Computed values

* InGaAl2P4 (space group #121): r²SCAN+rVV10 net magnetization 0.00 μB per atom
* Mg3Ti2O7 (space group C2/m): HSEsol average volume per atom 10.2 Å³ per atom
* KInAt4 (space group #88): r2SCAN E_form -0.81 eV/atom
* Cs2CuO2 (space group Imma): r2SCAN crystallographic density D_x 5.53 g/cm^3, energy relative to the most stable decomposition products 166 meV/atom, crystal binding energy relative to isolated atoms 3.19 eV/atom
* CsPbLaF6 (space group #63): PBE net magnetization 0.00 μB per atom
* calcium fluoroberyllate (CaBeF4) (space group #141): PBE0 average volume per atom 12.2 Å³ per atom
* L12 zirconium trialuminide: the RPA on formation and cohesion (on PBEsol's orbitals) (remark: from hcp Zr) ACFDT-RPA formation energy -0.49 eV/atom [lab value: ZrAl3 (D023 tetragonal (tI16), I4/mmm): formation enthalpy = -206.4 kJ/mol, or -0.5348 eV/atom (298 K, solution calorimetry in liquid Al)]
* ZnBe4O5 (space group P21): HSE06 computed E_gap 6.85 eV